DFT results

hcp La (P63/mmc), +1.6% biaxial strain in the (0001) plane / TPSS / computed band gap 0.00 eV; vs experimental value: unstrained La (Fm-3m): band gap = 0 eV (a metal, no gap)
SnSi5 (P2_1/m), biaxially strained by +2% in the (001) plane / GW (G₀W₀@PBE) / computed band gap 0.77 eV
P-AuBr, biaxially strained by +1.6% in the (001) plane / r2SCAN+D3(BJ) / computed band gap 1.91 eV
In4Te2SeS (P3m1), biaxially strained by +1.5% in the (0001) plane / GW (G₀W₀@PBEsol) / computed band gap 0.00 eV
SiGe3C4 (P-43m), -1.5% biaxial strain in the (111) plane / GFN1-xTB (tight binding) / computed band gap 2.97 eV
InSe (R3m) / DFT (LDA) / computed band gap 0.20 eV; vs experimental value: band gap = 1.32 eV (rhombohedral, indirect)
HfZr3O8 (C2/m) / HSE03 / computed band gap 4.93 eV
cubic LaAlO3 (Pm-3m), under uniaxial strain of +1.5% in the [111] direction / GW (G₀W₀@PBE) / computed band gap 4.74 eV; vs experimental value: unstrained LaAlO3 (amorphous): band gap = 5.6 eV
LiAg3O2 (Pn-3m), at the lattice parameters of Na3LiO2 / hybrid DFT (HSE06) / computed band gap 0.00 eV
ScY2AlN4 (P-42m) / GW (G₀W₀@PBE) / computed band gap 1.70 eV
CdHgS2 (P3m1) / DFT (LDA) (remark: doubtful: the gap is so narrow that the bands may be crossed or inverted) / computed band gap 0.05 eV
Cu2IrGa (Fm-3m), under an applied pressure of 5 GPa / DFT (PBEsol) / computed band gap 0.00 eV
Cu3TaAs2I2 (Cmm2), under an applied pressure of 6 GPa / DFT (PBE) (remark: doubtful: so small a gap may close between the k-points) / computed band gap 0.03 eV
Zn2As3I (C2/c), under uniaxial strain of +1.5% in the [010] direction / DFT (LDA) / computed band gap 0.78 eV
spinel CdAl2O4 / DFT (r2SCAN) / computed band gap 3.41 eV
SrPbO2 (P4/mmm) / r2SCAN0 / computed band gap 1.61 eV